HSE06 predicts that Cd<sub>2</sub>SeS (space group Pmc2<sub>1</sub>, orthorhombic) has an atomic volume of 27 A^3/atom. MACE-MPA-0 (machine-learned potential) gives LaNiAl (space group P-62m) an atomic volume of 20 A^3/atom. PET-MAD-S 1.6 (machine-learned potential) predicts that Ba<sub>2</sub>SrAl<sub>2</sub>As<sub>4</sub> (space group C2/m, monoclinic) has an atomic volume of 29 A^3/atom. HSE06 gives Hf2Ti2NbN5 (space group R-3m) (+1.2% biaxial strain in the (0001) plane) an atomic volume of 11 A^3/atom. r2SCAN predicts that La2CuP2O (space group C2/m) (-1% biaxial strain in the (001) plane) has an atomic volume of 20 A^3/atom. rVV10 gives C<sub>10</sub>H<sub>18</sub>Br<sub>2</sub>N<sub>4</sub>S<sub>2</sub>Sn (space group P-1, triclinic) (-1.2% uniaxial strain along [010]) an atomic volume of 11 A^3/atom. When unstrained C10H18Br2N4S2Sn (P-1) is measured, the volume is 11.75 Å³/atom (293 K, diffraction). PBEsol gives Y<sub>3</sub>PdNiCuSi<sub>3</sub> (space group P-6, hexagonal) (-1.2% biaxial strain in the (0001) plane) an atomic volume of 17 A^3/atom. rVV10 gives fcc Ar (space group Fm-3m) (at 4.5 GPa) an atomic volume of 25 A^3/atom. r2SCAN+D3(BJ) gives Zr<sub>4</sub>SSe<sub>6</sub>Te (space group Cm, monoclinic) an atomic volume of 26 A^3/atom. PBEsol predicts that YVO<sub>4</sub> (space group I4<sub>1</sub>/amd, tetragonal) has an atomic volume of 13 A^3/atom. Measurements on it find a volume of 13.28 Å³/atom (diffraction). PBEsol gives Pb<sub>2</sub>AlNbO<sub>6</sub> (space group Fm-3m, cubic) an atomic volume of 12 A^3/atom. r2SCAN gives Cd3Zn3SeTe5 (space group P2/m) an atomic volume of 25 A^3/atom. EAM (force field) predicts that Pt<sub>5</sub>PdCo<sub>6</sub> (space group Immm, orthorhombic) (+1.6% biaxial strain in the (001) plane) has an atomic volume of 13 A^3/atom. PBEsol predicts that Sc<sub>4</sub>SbTe<sub>4</sub> (space group C2/m, monoclinic) (+2% uniaxial strain along [001]) has an atomic volume of 27 A^3/atom. optB88-vdW predicts that InSnSe (space group R-3m, rhombohedral) has an atomic volume of 33 A^3/atom. r2SCAN predicts that TiNiAl4 (space group F222) has an atomic volume of 15 A^3/atom. PBEsol gives Cd<sub>4</sub>ZnSe<sub>5</sub> (space group I-4, tetragonal) (-1.2% biaxial strain in the (001) plane) an atomic volume of 27 A^3/atom. vdW-DF3-opt2 predicts that MgCd2HgS4 (space group I-42m) (+1.6% uniaxial strain along [100]) has an atomic volume of 25 A^3/atom. PBEsol predicts that LuWN<sub>3</sub> (space group R3c, rhombohedral) has an atomic volume of 12 A^3/atom. PBEsol gives AlPSSe3 (space group P1) an atomic volume of 25 A^3/atom. GFN1-xTB (tight binding) predicts that epsilon-Ti<sub>2</sub>N (+1.2% biaxial strain in the (100) plane) has an atomic volume of 12 A^3/atom. When unstrained Ti2N (P42/mnm) is measured, the volume is 12.37 Å³/atom (diffraction). PBEsol predicts that C<sub>3</sub>GeSi<sub>10</sub> (space group R3m, rhombohedral) has an atomic volume of 16 A^3/atom. EAM (force field) gives Au<sub>3</sub>Mg (space group I4/mmm, tetragonal) (+2% uniaxial strain along [001]) an atomic volume of 18 A^3/atom. When unstrained Au3Mg (Cmcm) is measured, the volume is 16.92 Å³/atom (diffraction). MACE-MPA-0 (machine-learned potential) predicts that Hf<sub>5</sub>Ga<sub>2</sub>C<sub>3</sub> (space group R-3m, rhombohedral) (-0.8% biaxial strain in the (10-10) plane) has an atomic volume of 15 A^3/atom. PBEsol gives Ta<sub>3</sub>SiC (space group Cmcm, orthorhombic) an atomic volume of 14 A^3/atom. TM predicts that Mg<sub>6</sub>FeS<sub>6</sub>O<sub>2</sub> (space group I4/mmm, tetragonal) has an atomic volume of 16 A^3/atom. PBEsol predicts that HoCoC (space group P4<sub>2</sub>/mmc, tetragonal) (at 5 GPa) has an atomic volume of 14 A^3/atom. r2SCAN gives MoFeCa2O6 (space group P4/mmm, No. 123) (remark: doubtful) an atomic volume of 12 A^3/atom. As measured, MoFeCa2O6 (P21/c) has a volume of 11.52 Å³/atom (diffraction). PBEsol gives TiAlTa<sub>2</sub>O<sub>8</sub> (space group P2, monoclinic) an atomic volume of 10 A^3/atom. PBEsol gives Hg<sub>7</sub>Se<sub>5</sub>Te<sub>2</sub> (space group R3m, rhombohedral) (+0.75% biaxial strain in the (0001) plane) an atomic volume of 31 A^3/atom. PBEsol gives TaAg (space group P4/nmm, tetragonal) an atomic volume of 17 A^3/atom. r2SCAN predicts that SrCu<sub>2</sub>O<sub>3</sub> (space group Pmmn, orthorhombic) has an atomic volume of 13 A^3/atom.